BrHLu (space group R$\bar{3}$m, #166) (constrained to the LuHCl lattice) was studied in vdW-DF-cx, where its calculated band gap E$_{g}$ equals 0.00 eV.
ordered Sn$_{0.25}$Si$_{0.25}$Ge$_{0.5}$ (space group Fmm2, #42) ((010) biaxial strain, ε$_{∥}$ = +4.5%, ε$_{⊥}$ = 0) was studied in DFT-HSE06, where its calculated band gap E$_{g}$ equals 0.00 eV.
Mo3SSe4Te (space group Cm) (-1.2% biaxial strain in the (100) plane) was studied in HSE06+D3(BJ), where its calculated band gap E$_{g}$ equals 1.32 eV.
Experiment gives Mg3NSb (Pm-3m) a smallest direct gap of 1.3 eV (film, 295 K, optical absorption onset). Within DFT-HSE06, Mg$_{3}$NSb (space group Pm$\bar{3}$m, #221) is found to have a calculated band gap E$_{g}$ of 1.39 eV.